Simulation summary

Compound & Space group & Case & Theory & Result & experimental value \\
\hline
MgCdSn2P4 & I-4 & - & r²SCAN+rVV10 & κL along a at room temperature (BTE, r2SCAN) 14.45 W/(m K); b-axis κl at room temperature obtained by solving the BTE with the r²SCAN functional 14.45 W/(m K); c-axis lattice thermal conductivity at room temperature from the Boltzmann transport equation with r2SCAN 14.53 W/(m K); κ-weighted median phonon MFP (r2SCAN, BTE, 300 K) 309.0 nm; mean κ_lat at room temperature with no phonon–isotope scattering (r2SCAN phonon BTE) 15.23 W/(m K); relative weight of four-phonon processes in the scattering of heat-conducting phonons at room temperature (r2SCAN Boltzmann transport) 15.1 % & - \\
wülfingite (Zn(OH)₂) & - & - & r²SCAN+D4 & incompressibility 48 GPa & - \\
Na₆TeO₆ & R3̄, rhombohedral & - & r²SCAN & κL along a at room temperature (BTE, r2SCAN) 4.57 W/(m K); b-axis κl at room temperature obtained by solving the BTE with the r²SCAN functional 4.57 W/(m K); c-axis lattice thermal conductivity at room temperature from the Boltzmann transport equation with r2SCAN 2.80 W/(m K); κ-weighted median phonon MFP (r2SCAN, BTE, 300 K) 16.5 nm; mean κ_lat at room temperature with no phonon–isotope scattering (r2SCAN phonon BTE) 3.99 W/(m K); relative weight of four-phonon processes in the scattering of heat-conducting phonons at room temperature (r2SCAN Boltzmann transport) 8.8 % & - \\
RuRh₄ & R3̄m, rhombohedral & - & r²SCAN & formation energy 0.01 eV/atom & - \\
ordered KTe₀.₅Se₁.₅ & P2₁/c, monoclinic & - & Boltzmann equation in r²SCAN+rVV10 & fraction of the phonon thermal conductivity carried by interband tunneling at room temperature (r2SCAN BTE) 25.00 %; ratio of maximum to minimum directional lattice thermal conductivity at room temperature from the Boltzmann transport equation with the r2SCAN functional 2.29; lattice thermal conductivity along the least conductive direction at room temperature (BTE, r2SCAN) 0.36 W/(m K); mean relative spectral width of the phonon modes at room temperature from Boltzmann transport theory at the r²SCAN level 4.50 %; average κ_lat (r2SCAN+vdW, 300 K) 0.60 W/(m K) & - \\
KMg₂FeAlSi₃O₁₂ & P1, triclinic & - & r²SCAN & κ-weighted median phonon MFP (r2SCAN, BTE, 300 K) 11.9 nm; relative weight of four-phonon processes in the scattering of heat-conducting phonons at room temperature (r2SCAN Boltzmann transport) 11.2 %; ratio of polycrystalline to single-crystal lattice thermal conductivity for 50 nm grains at room temperature in r2SCAN 74.1 % & - \\
Zr3Ga2 & P4/mbm & - & r²SCAN & mean atomic volume 20.0 A^3/atom & volume 19.94 Å³/atom (diffraction) \\
KBa₂Nb₃O₉ & P3̄m1, trigonal & - & r²SCAN & D_calc 6.06 g/cc; signed distance to the hull of all other phases (positive above) -3 meV atom⁻¹; E_coh per atom 6.35 eV/atom; Fermi-level density of states 0.21 per eV per atom & - \\
Rb₂TeO₃ & C2/m, monoclinic & - & HSE06, of the electrons alone, at long wavelengths & n_max − n_min 0.040; real part of the refractive index 1.590 & - \\
ZrPtGa & P6̄2c, hexagonal & - & r²SCAN & D_calc 11.23 g/cc; signed distance to the hull of all other phases (positive above) -87 meV atom⁻¹; E_coh per atom 5.81 eV/atom; Fermi-level density of states 0.37 per eV per atom & - \\
PaV₃O₆ & R3, rhombohedral & - & r²SCAN, with HSE06's ε∞ & highest zone-centre phonon wavenumber with the longitudinal-optical (LO) correction 618 cm⁻¹ & - \\
ZnGa2GeN4 & Pmn21 & temperature: 300 & Boltzmann equation in r²SCAN & orientation-averaged phonon thermal conductivity at room temperature from r²SCAN Boltzmann transport calculations 91.04 W/(m K); lattice thermal conductivity along the least conductive direction at room temperature (BTE, r2SCAN) 88.91 W/(m K); ratio of maximum to minimum directional lattice thermal conductivity at room temperature from the Boltzmann transport equation with the r2SCAN functional 1.07; mean relative spectral width of the phonon modes at room temperature from Boltzmann transport theory at the r²SCAN level 0.45 %; fraction of the phonon thermal conductivity carried by interband tunneling at room temperature (r2SCAN BTE) 0.25 % & - \\
Dy2Fe5B4 & Fmmm & - & r²SCAN & formation energy -0.32 eV/atom & - \\
Ti₂Ni₂Sn & P4₂/mnm, tetragonal & - & r²SCAN+rVV10 & mean atomic volume 14.5 A^3/atom & - \\
Sc₂Cu₃ & I4/mmm, tetragonal & - & r²SCAN & incompressibility 105 GPa & - \\
Ti₃Cu₄Al₂ & P3̄m1, trigonal & - & r²SCAN & formation energy -0.29 eV/atom & - \\
La₄IrSe₃ & Cmmm, orthorhombic & - & optB86b-vdW & computed Eg 0.00 eV & - \\
zavaritskite (BiOF) & P4/nmm, tetragonal & - & an independent-particle absorption spectrum (r²SCAN, shifted to HSE06's gap) & computed absorption onset relative to the band gap 0.65 eV; birefringence value (Δn) at λ = 589 nm 0.102; 589 nm refractive index 2.18 & refractive index 2.213 (zavaritskite, at 589 nm) \\
Ga2TcCl6 & Fm-3m & - & r²SCAN & net magnetization 0.00 μ_B/atom & - \\
Mg₂CdS₃ & Fdd2, orthorhombic & - & HSE06 & computed Eg 3.57 eV & - \\
Lu₃Au₃Bi₄ & I4̄3d, cubic & - & HSE06 & computed smallest direct gap 0.75 eV; D_calc 12.90 g/cc & - \\
Nd₆Zn₅ & I4/mmm, tetragonal & - & r²SCAN & energy width of the hyperbolic regime 0.00 eV; CIELAB chroma C*ab 1; L* colour parameter 79; a* (redness/greenness) 0.00; yellowness (b*) 1; minimum ħω_p over polarizations 1.48 eV & - \\
SrO3 & Aea2 & - & BSE on r²SCAN & X-ray linear dichroism (XLD) at the oxygen K edge 2.69 Mb; BSE core-exciton binding energy of the first O K-edge peak 4.7 eV & - \\
Zn₂GeS₄ & I4̄, tetragonal & wavelength: 580, thickness: 500, diameter: 5, bias: 0, gap: HSE06, bands: semilocal & HSE06, with r²SCAN's spin-orbit correction & computed bandgap of the photodiode absorber 3.08 eV & - \\
CrSi & P213 & - & r²SCAN & formation energy -0.17 eV/atom & formation enthalpy -53.3 kJ/mol (298 K, Knudsen effusion mass spectrometry) \\
Sr2Rh3Zn & R-3m & - & r²SCAN & net magnetization 0.00 μ_B/atom & - \\
AuGeAs & C2, monoclinic & - & r²SCAN+rVV10 & formation energy -0.08 eV/atom & - \\
Lu₂CoGe₆ & Amm2, orthorhombic & - & r²SCAN & mean atomic volume 18.3 A^3/atom & - \\
CdC2O4 & P21/c & - & r²SCAN+rVV10 & mean atomic volume 11.4 A^3/atom & volume 11.66 Å³/atom (293 K, diffraction) \\
ScMgNb & P4/nmm & spin-orbit: if heavy & r²SCAN with the coupling to phonons & electronic heat capacity coefficient calculated with r2SCAN, after any correction for spin-orbit interaction 7.07 mJ/(mol K²) & - \\
MgTe & Fm3̄m, cubic & - & r²SCAN & D_calc 4.79 g/cc; signed distance to the hull of all other phases (positive above) 72 meV atom⁻¹; E_coh per atom 2.98 eV/atom & MgTe (hexagonal, P63mc): density 3.86 g/cm³; MgTe (phase not stated): cohesive energy 132 kcal/mol (four-coordinate structure) \\
AuSbF₆ & P1̄, triclinic & - & PBE0 & computed Eg 3.96 eV & - \\